Calculated properties

HSE predicts that double perovskite Ba2MgMoO6 has a calculated VBM–CBM gap of 3.47 eV. Measurements on it find a band gap of 2.7 eV (powder, diffuse reflectance).

learned potential, on a structure that it relaxed and DFT didn't predicts that the trigonal Ni2GaAlSi (01-12) surface in P3m1 has a MLIP adsorption energy of C (MLIP-relaxed structure, no DFT relaxation) of 2.68 eV, a MLIP adsorption energy of O (MLIP-relaxed structure, no DFT relaxation) of -0.90 eV and a ΔE_C* − ΔE_O* (ML potential, geometry relaxed by the same potential and not by DFT) of 3.58 eV.

r2SCAN+rVV10 predicts that tetragonal HgBeO2 in P42/mmc has a ΔH_f of -1.50 eV atom⁻¹.

PBEsol energies in the five-frequency model gives Zr in a dilute Al–Zr alloy at 550 °C an activation energy E_a of the impurity diffusion coefficient of 1.91 eV.

r²SCAN predicts that orthorhombic La2PO2 in Cmce has a volumetric mass density of 5.10 g/cm³ and an atomisation energy per atom of 6.31 eV atom⁻¹.

r2SCAN+rVV10 predicts that the tetragonal GaZrTe (001) surface in I4/mmm has a vacuum work function of 5.10 eV.

r2SCAN+rVV10 predicts that tetragonal Sr(PF6)2 (strontium hexafluorophosphate) in P-4m2 has a ΔH_f of -3.15 eV atom⁻¹.

r²SCAN gives trigonal ThCu2P2 in P-3m1 a calculated VBM–CBM gap of 0.24 eV.

GGA-PBE gives hexagonal BaAu in P63/mmc a calculated VBM–CBM gap of 0.00 eV.

GGA-PBEsol predicts that orthorhombic CaBiO2Br in Cmmm has a cell volume per atom of 19.4 A^3/atom.

r²SCAN predicts that ZrWRu2P2 in P21/m (remark: the magnetic order is undecided) has a highest magnetic moment on any atom of 0.26 Bohr magnetons, a magnetization of 0.05 T, a Fermi-level spin polarization magnitude of 20 % and a min(E_non-FM) − E_FM of 1 meV per magnetic atom.

TASK predicts that α-AgGaO2 in R-3m has a calculated VBM–CBM gap of 1.70 eV. When it is measured, the band gap is 2.4 eV (α).

GGA-PBE gives Na2Ta3Se6 in P-62m a calculated VBM–CBM gap of 0.00 eV.

HSE06+D3 gives Tl2AgSeBr in Pnma a calculated minimum direct band gap of 1.76 eV, a volumetric mass density of 7.83 g/cm³ and a decomposition energy ΔE_d (compound minus competing phases) of 97 meV atom⁻¹.

r2SCAN+rVV10 predicts that tetragonal Ca2MgO2Br2 in I4/mmm has a total magnetic moment per atom of 0.00 μ_B/atom.

r²SCAN gives the cubic IrGa (110) surface in P213 a surface energy of 1.86 J/m2.

r2SCAN+rVV10 gives Cs2Cd2O3 in P21/m a calculated VBM–CBM gap of 1.42 eV.

r²SCAN predicts that the (001) surface of BaOs2B2 in I4/mmm has a vacuum work function of 1.84 eV.

r²SCAN gives B19 AuCd a cell volume per atom of 18.8 A^3/atom. In the lab, AuCd (Pmma) shows a volume of 18.27 Å³/atom (diffraction).

r²SCAN predicts that rhombohedral Ca2YAcNi8 in R3m has a decomposition energy ΔE_d (compound minus competing phases) of 43 meV atom⁻¹ and a DOS at the Fermi level of 0.91 per eV per atom.

VASP (PBE-TS) gives the AlPO4 cancrinite framework at a temperature of 440 K and a pressure of 3 bar (SF6 alone) a barrier to molecular transport through the crystal of 1.05 RT.

r2SCAN+rVV10 gives the Ruddlesden-Popper barium orthoplumbate (110) surface a surface energy of 0.93 J/m2.

r2SCAN+rVV10 predicts that orthorhombic SrPbSnF6 in Cmcm has a cell volume per atom of 17.3 A^3/atom.

Our DFT code (LDA) predicts that antimony in copper at −0.5 GPa and 250 °C (remark: positive pressure is hydrostatic tension) has a solute–vacancy pair binding energy (E_bind) of 0.600 eV, a relaxation volume V_rel of the solute atom of 11.0 Å^3, an activation energy E_a of the impurity diffusion coefficient of 1.68 eV and a log10 of the solute diffusion coefficient in cm²/s of -18.27.